{"formula": "HfMoS2Te2", "sg": "P-6m2", "xc": "BEEF-vdW", "C44 [GPa]": 3.69, "Poisson's ratio from the Hill-averaged bulk and shear moduli": 0.238}
{"formula": "Bi1 Ga1 Se2 Te1", "sg": "R3m, No. 160", "case": "under 8 GPa", "xc": "rev-vdW-DF2", "cell volume per atom [A^3/atom]": 23.5}
{"formula": "As3 Cd2 Rb1 Zn2", "sg": "P-4m2, No. 115", "case": "same cell size and shape as RbMg₂Zn₂As₃", "xc": "DFT-HSE06", "calculated direct band gap [eV]": 1.096}
{"formula": "Ni3 Sb1", "sg": "Pm-3m, No. 221", "xc": "DFT-HSE06", "heat of formation [eV atom⁻¹]": -0.18, "lab value": "Ni3 Sb1 (δ, Pmmn): formation enthalpy -75.3 kJ/mol"}
{"formula": "As2 Ti1 W1", "sg": "Pmc2₁, No. 26", "xc": "DFT-PBEsol", "cell volume per atom [A^3/atom]": 16.2}
{"formula": "Ag1 Al1 Sc1 Zn1", "sg": "F-43m, No. 216", "xc": "DFT-HSE06", "lowest q = 0 optical phonon frequency ν_opt (minus sign if imaginary) [1/cm]": 120.1}
{"formula": "FeSi-type CrGe", "case": "-3% (001) biaxial strain", "xc": "WC", "total magnetic moment per atom [Bohr magnetons per atom]": 0.33}
{"formula": "SnS", "sg": "Amm2", "xc": "LDA (VWN)", "DOS within ~0.2 eV of EF [states/eV per atom]": 0.052}
{"formula": "Hf2VSe4Te2", "sg": "Cm", "xc": "MS-B86bl", "DOS within ~0.2 eV of EF [states/eV per atom]": 0.260, "spin polarisation of the electronic states near the Fermi level [%]": 48.33, "largest atomic spin magnetic moment [Bohr magnetons]": 1.674}
{"formula": "C6H4F4Br2P2", "sg": "P-1", "case": "at 3 GPa", "xc": "r²SCAN+D3(BJ)", "cell volume per atom [A^3/atom]": 12.9}
{"formula": "As4 Si3", "sg": "P-43m, No. 215", "xc": "DFT-r2SCAN", "heat of formation [eV atom⁻¹]": -0.05}
{"formula": "Co2 Cu2 Ni3", "sg": "C2/m, No. 12", "xc": "WC", "remark": "doubtful: it includes the strain energy of another functional's geometry", "heat of formation [eV atom⁻¹]": 0.05}
{"formula": "Ba2 O5 Pd3", "sg": "Cmmm, No. 65", "xc": "DFT-r2SCAN", "heat of formation [eV atom⁻¹]": -1.52}
{"formula": "Ti2AgAl3", "sg": "P63/mmc", "xc": "DFT-HSE06", "total magnetic moment per atom [Bohr magnetons per atom]": 0.30}
{"formula": "Al2 Ba2 O5", "sg": "P4/mmm, No. 123", "case": "under 20 GPa", "xc": "PET-MAD-S 1.6 (machine-learned potential)", "cell volume per atom [A^3/atom]": 11.8}
{"formula": "Al1 Y1 Zn2", "sg": "P6₃/mmc, No. 194", "xc": "DFT-PBEsol", "bulk elastic modulus [GPa]": 80}
{"formula": "Pb4 S2 Sn1 Te3", "sg": "I4mm, No. 107", "case": "-0.8% (001) biaxial strain", "xc": "DFT-HSE06", "calculated direct band gap [eV]": 0.271, "ΔE vs. the undeformed cell [meV/atom]": 0.836, "direction-averaged in-plane stress σip (positive for tension) [GPa]": -1.036}
{"formula": "LiTaO3", "sg": "Pm-3m", "xc": "DFT (LDA)", "Poisson's ratio from the Hill-averaged bulk and shear moduli": 0.284, "polycrystalline longitudinal elastic wave velocity vl [km/s]": 7.500, "isotropic aggregate VS [km/s]": 4.118, "Debye temperature from elastic wave velocities [K]": 597.6, "lab value": "LiTaO3 (R3c): longitudinal speed of sound 6.16 km/s, transverse speed of sound 3.6 km/s, Debye temperature 504 K (from elastic constants, tantalum-rich crystal); LiTaO3 (trigonal, R3c): Poisson's ratio 0.207 (298 K, Hill average of single-crystal elastic constants)"}
{"formula": "Ge1 Sn1 Y1", "sg": "P6₃/mmc, No. 194", "xc": "DFT-HSE06", "calculated VBM–CBM gap [eV]": 0.00}
{"formula": "CdTiO3", "sg": "Pnma", "case": "+1.6% uniaxial strain along [001]", "xc": "M08-SO", "calculated direct band gap [eV]": 6.896, "median of the energy distribution of optical transitions [eV]": 10.71, "lab value": "unstrained CdTiO3 (Pnma): band gap 2.8 eV (powder, diffuse reflectance)"}
{"formula": "TaPt2", "sg": "Fd-3m", "xc": "HSEsol", "calculated VBM–CBM gap [eV]": 0.00}
{"formula": "Al2 As1 Ga4 N3 P2", "sg": "R3, No. 146", "case": "+1.6% (0001) biaxial strain", "xc": "DFT-PBEsol", "cell volume per atom [A^3/atom]": 15.9}
{"formula": "Ga1 Lu1 O1 Y6", "sg": "F-43m, No. 216", "xc": "SevenNet-0 (machine-learned potential)", "heat of formation [eV atom⁻¹]": -0.72}
{"formula": "Pt8 Ti1", "sg": "I4/mmm, No. 139", "case": "-3% strain along the [110] axis, no transverse cell relaxation", "xc": "DFT-PBEsol", "DOS within ~0.2 eV of EF [states/eV per atom]": 0.874, "ΔE vs. the undeformed cell [meV/atom]": 16.90, "σ (uniaxial, tension positive) [GPa]": -12.46}
{"formula": "Mo1 O6 Sr3", "sg": "C2/m, No. 12", "case": "under 10 GPa", "xc": "DFT-PBEsol", "calculated direct band gap [eV]": 2.587}
{"formula": "C22 F14", "sg": "P2₁/c, No. 14", "case": "(010) plane strained biaxially by -3%, remaining dimensions unchanged", "xc": "HSE12", "calculated direct band gap [eV]": 1.243, "orientationally averaged effective hole mass (harmonic average) [m₀]": 2.283, "lab value": "C22 F14 (P21/c): optical gap 1.78 eV (film, spectroscopic ellipsometry)"}
{"formula": "Au1 O2 Y1", "sg": "P6₃/mmc, No. 194", "case": "-0.5% (0001) biaxial strain", "xc": "DFT-PBEsol", "remark": "without LO-TO splitting", "highest phonon wavenumber at q = 0 (without LO–TO splitting) [1/cm]": 685}
{"formula": "Pd1 Te5", "sg": "C2/m, No. 12", "case": "(001) plane strained biaxially by +2%, remaining dimensions unchanged", "xc": "DFT-PBEsol", "remark": "doubtful: it relaxed to a cell whose proportions differ from the given one's by over 8%", "DOS within ~0.2 eV of EF [states/eV per atom]": 0.257, "ΔE vs. the undeformed cell [meV/atom]": 7.527, "direction-averaged in-plane stress σip (positive for tension) [GPa]": 2.142}
{"formula": "C1 Fe2 Sc1 V1", "sg": "P4/mmm, No. 123", "xc": "DFT-r2SCAN", "remark": "doubtful: a missing or small moment may come from starting with too little spin, or none", "DOS within ~0.2 eV of EF [states/eV per atom]": 1.090}
{"formula": "triclinic tetrathiafulvalene (C₆H₄S₄)", "case": "under 3 GPa", "xc": "rVV10", "remark": "doubtful", "me* [m₀]": 2.30}
{"formula": "Ca2 Cr2 O5", "sg": "P4/mmm, No. 123", "xc": "DFT-PBEsol", "remark": "not the ground state", "heat of formation [eV atom⁻¹]": -2.33}
{"formula": "LaYAl2O6", "sg": "P4/mmm", "xc": "DFT-r2SCAN", "unit-cell edge length a [Å]": 3.733, "cell length c [Å]": 7.466, "density [g cm⁻³]": 6.027, "average nearest-neighbor distance [Å]": 2.010}